| compound | symmetry | system | experiment | functional | formation energy per atom [eV/atom] |
|---|---|---|---|---|---|
| TiNbC2 | R-3m | - | - | DFT-PBEsol | -0.8 |
| H4 Mg2 Mo1 O10 W1 | No. 1 | - | - | DFT-PBE | -2.0 |
| orthorhombic AgF2 | - | - | formation enthalpy -360.1 kJ/mol, or -1.244 eV per atom (at 298 K, from a thermochemical table) | rev-vdW-DF2 | -1.2 |
| Hf1 Se4 Sn1 | No. 10 | free-standing 2D crystal, 1L | - | PBE+D3(BJ) | -0.7 |
| Al3 As2 Ga1 N2 | No. 42 | - | - | PET-OMat-S (machine-learned potential) | -0.5 |
| Nb1 P1 | No. 109 | - | - | MACE-MPA-0+D3(BJ) (machine-learned potential) | -1.1 |
| zinc-blende Si0.5Ge0.5 | No. 216 | - | - | DFT-PBE | 0.0 |
| ordered Hf0.5Zr0.5N | No. 51 | - | - | DFT-PBEsol | -1.9 |